Simulation summary

DFT-LDA predicts that intermetallic HfZrTi2W8 (space group P3m1, trigonal) (-2.4% biaxial strain in the (0001) plane) has an electronic density of states near the Fermi level (within about 0.4 eV) of 0.626 states/eV per atom.

GGA-PBE gives Cu3MgS3Se (space group Pm, monoclinic) a ρ_calc of 4.079 g/cm³, an average nearest-neighbor distance of 2.298 Å, a lattice constant a of 6.360 Å, a unit cell dimension b of 3.780 Å, a unit cell dimension c of 6.607 Å and a conventional unit cell angle β of 91.01 °.

PBE+D3(BJ) predicts that lithium niobium oxide (LiNbO2) (space group P3m1, trigonal) (at 4 GPa) has a ΔV/V_0 of -2.978 %.

GGA-PBEsol predicts that thorium copper silicide (ThCu2Si2) (space group P4/nmm, tetragonal) has a c33 of 192.9 GPa, a c44 of 93.89 GPa, a VRH Poisson's ratio of 0.287, a longitudinal wave velocity of the polycrystalline aggregate of 5.238 km s⁻¹, an aggregate shear-wave velocity V_S of 2.861 km s⁻¹ and a θ_D from the mean sound velocity of 375.4 K.

PBE+SOC gives intermetallic LiAg2Al (space group P4/mmm, tetragonal) (+0.5% biaxial strain in the (001) plane) a calculated E_gap of 0.0 eV.

EAM (force field) predicts that intermetallic PtPb4 (space group P4/nbm, tetragonal) (at 4.5 GPa) has a volume of 27 A^3/atom. Measurements on PtPb4 (P4/nbm) at ambient pressure find a volume of 26.55 Å³/atom (diffraction).

GGA-PBEsol gives CGe5Pb4 (space group R3m, rhombohedral) a ΔH_f of 0.6 eV atom⁻¹.

PBE+D3(BJ) predicts that AuBrILi (space group P3m1, trigonal) has a harmonic mean of the directional hole effective masses of 0.706 mₑ.

GGA-PBE predicts that zirconium niobium nitride (ZrNbN2) (space group P4/mmm, tetragonal) (+2.4% biaxial strain in the (001) plane) has an out-of-plane strain ε_⊥ for the (001) orientation of -1.090 %.

r2SCAN meta-GGA gives intermetallic LiAl2 (space group Fm-3m, cubic) a ΔH_f of 0.2 eV atom⁻¹.

HSEsol gives Ta3VS10 (space group Pm) a calculated E_gap of 1.3 eV.

DFT-LDA predicts that intermetallic MnCoNi2 (space group Pmmm, orthorhombic) (remark: not the ground state) has an electronic density of states near the Fermi level (within about 0.2 eV) of 1.678 states/eV per atom, a mean magnitude of the group velocity on the Fermi surface of 1.747 10⁵ m/s, a degree of spin polarisation around E_F of 3.57 % and a maximum spin magnetic moment on a single atom of 1.462 μB.

PBE+D3(BJ) gives LiCuCl2 (space group R-3m) an electron effective mass m* of 0.38 mₑ.

WC gives GeN2OTi (space group Cc, monoclinic) (+1.5% shear strain between [001] and [100]) (remark: doubtful) an electron effective mass m* of 2.15 mₑ.

optB88-vdW gives Rb3Sr (space group Pm-3m) a volume of 78 A^3/atom.

vdW-DF gives NbAs2 (space group I4/mmm) a volume of 18 A^3/atom. Measurements on NbAs2 (C2/m) find a volume of 18.01 Å³/atom (295 K, diffraction).